{"formula": "YHgPb", "sg": "I4/mmm", "xc": "r2SCAN", "volume [Å³ per atom]": 27}
{"formula": "LiBeF3", "sg": "Fmmm, No. 69", "xc": "r2SCAN+rVV10", "volume [Å³ per atom]": 13}
{"formula": "NaLiZnO2", "sg": "P3m1", "xc": "r2SCAN", "volume [Å³ per atom]": 11}
{"formula": "KLiAl2Te4", "sg": "I-4, No. 82", "xc": "r2SCAN", "volume [Å³ per atom]": 34}
{"formula": "SrPdH3", "sg": "Pm-3m, No. 221", "xc": "r2SCAN", "volume [Å³ per atom]": 11}
{"formula": "NaSbO2", "sg": "C2/c, No. 15", "xc": "HSE06", "volume [Å³ per atom]": 16}
{"formula": "MgZnMo3N5", "sg": "P3m1, No. 156", "xc": "r2SCAN", "volume [Å³ per atom]": 10}
{"formula": "TbNi2CuSi6", "sg": "P4/nmm, No. 129", "xc": "r2SCAN", "volume [Å³ per atom]": 15}
{"formula": "Zn2(NH2)Cl3", "sg": "C2, No. 5", "xc": "r2SCAN+rVV10", "volume [Å³ per atom]": 17}
{"formula": "sulvanite-type Cu3NbSe4", "xc": "HSE06", "volume [Å³ per atom]": 24}
{"formula": "ThSnH", "sg": "Cmcm, No. 63", "xc": "r2SCAN", "volume [Å³ per atom]": 20}
{"formula": "YBi2O4I", "sg": "P4/mmm, No. 123", "experiment": "volume 18.14 Å³/atom (diffraction)", "xc": "r2SCAN+rVV10", "volume [Å³ per atom]": 18}
{"formula": "Y2IO6Cl", "sg": "P21212, No. 18", "xc": "r2SCAN", "volume [Å³ per atom]": 15}
{"formula": "Lu5BCF", "sg": "P-3m1", "xc": "r2SCAN", "volume [Å³ per atom]": 19}
{"formula": "Ca2Sn3Te5", "sg": "I4/mmm", "xc": "r2SCAN+rVV10", "volume [Å³ per atom]": 32}
{"formula": "KGeBrCl2", "sg": "Pna21, No. 33", "xc": "r2SCAN+rVV10", "volume [Å³ per atom]": 30}
{"formula": "CsLiO", "sg": "Cmce, No. 64", "xc": "r2SCAN+rVV10", "volume [Å³ per atom]": 19}
{"formula": "Mg6RhCd2", "sg": "P-62m, No. 189", "xc": "PBEsol", "volume [Å³ per atom]": 20}
{"formula": "BaSb2S4", "sg": "Imm2, No. 44", "experiment": "BaSb2S4 (P21/c): volume 26.58 Å³/atom (diffraction)", "xc": "r2SCAN+rVV10", "volume [Å³ per atom]": 27}
{"formula": "BaIr2In9", "sg": "P6/mmm, No. 191", "experiment": "volume 24.16 Å³/atom (293 K, diffraction)", "xc": "PBEsol", "volume [Å³ per atom]": 24}
{"formula": "K3HS", "sg": "R-3c, No. 167", "xc": "r2SCAN", "volume [Å³ per atom]": 27}
{"formula": "wurtzite InSb", "sg": "P63mc", "case": "no spin", "experiment": "InSb (F-43m): volume 33.85 Å³/atom (diffraction)", "xc": "r2SCAN", "volume [Å³ per atom]": 35}
{"formula": "Pb2ScSbO6", "sg": "R3, No. 146", "xc": "HSE06", "volume [Å³ per atom]": 19}
{"formula": "CsLiCdSe2", "sg": "I-4m2, No. 119", "xc": "r2SCAN+rVV10", "volume [Å³ per atom]": 28}